First-principles data

compound & symmetry & system & method & calculated band gap [eV] & expt. \\
\hline
Li5CuS3 & P4/nmm & - & HSE & 3.00 & - \\
RbGeI3 & Pna21 & - & HSE & 1.96 & - \\
F₂Lu₄O₅ & R3̄m & - & HSE & 6.06 & - \\
Li₂MnN₂ & Ibam & - & HSE & 1.94 & - \\
MnSc₅Si₄ & C2/m & - & GGA-PBE & 0.00 & - \\
Ni₂O₃ & C2/m & - & r²SCAN+U & 0.00 & - \\
chalcopyrite As₂BeSn & I4̄2d & - & HSE & 1.33 & - \\
H₄TeY₂ & P3̄m1 & - & r²SCANh & 0.68 & - \\
MnRuP & P-62m & - & GGA-PBE & 0.00 & - \\
NaCaYF6 & P3 & - & HSE & 9.95 & - \\
CrF₆KPd & Pmmm & - & r²SCAN+U & 1.23 & - \\
Y-124 (Ba₂Cu₄O₈Y) & - & - & r²SCAN & 0.00 & - \\
AsPdSc & P6₃mc & nonmagnetic calculation & r²SCAN & 0.00 & - \\
F₂OTi & P3₁21 & - & GGA-PBEsol & 3.02 & F2OTi (cubic, Pm-3m): band gap = 2.97 eV (powder, UV-Vis diffuse reflectance) \\
Fe7PdN & I-4m2 & - & r²SCAN & 0.00 & - \\
FrBHBr3 & Pnma & - & HSE06+D3 & 5.90 & - \\
Ag₂GeIn₂Se₆ & Cc & - & DD-RSH-CAM with spin-orbit coupling & 1.70 & optical gap = 1.59 eV (single crystal, 200 K) \\
CuI₆Nb & P1 & - & r²SCAN+rVV10 & 0.30 & - \\
Na₂S₄SnZr & Cmmm & - & HSE & 1.12 & - \\
Al₂O₄Sr & C2 & - & r²SCAN & 4.36 & Al2O4Sr (P21): band gap = 6.5 eV \\
Mg2HfTiN4 & R-3m & - & HSE & 1.66 & - \\
AsCl₆ & C2/m & - & r²SCAN+D4 & 1.36 & - \\
Li₃Lu₅O₉ & Pc & - & HSE & 5.93 & - \\
AgTeTl & R3̄m & - & HSE & 0.75 & - \\
AgCdF5 & P-1 & - & HSE & 2.70 & - \\
Ba₃Br₁₀Ra₂ & Immm & - & HSE & 5.65 & - \\
Ag₄S₄Zr & I4̄2m & - & HSEsol & 2.17 & - \\
Cr₂S₃ & R3̄c & - & r²SCAN & 0.91 & Cr2S3 (phase not stated): band gap = 0.9 eV (n-type) \\
FNa & P6₃/mmc & - & HSE & 8.36 & FNa (NaCl structure, Fm-3m): band gap = 11.6 eV \\
Hf3Ta2 & R-3m & - & r²SCAN & 0.00 & - \\
CsBi2O5F & I41md & - & HSE & 0.91 & - \\
Mg₂Pa & I4/mmm & - & r²SCAN & 0.00 & - \\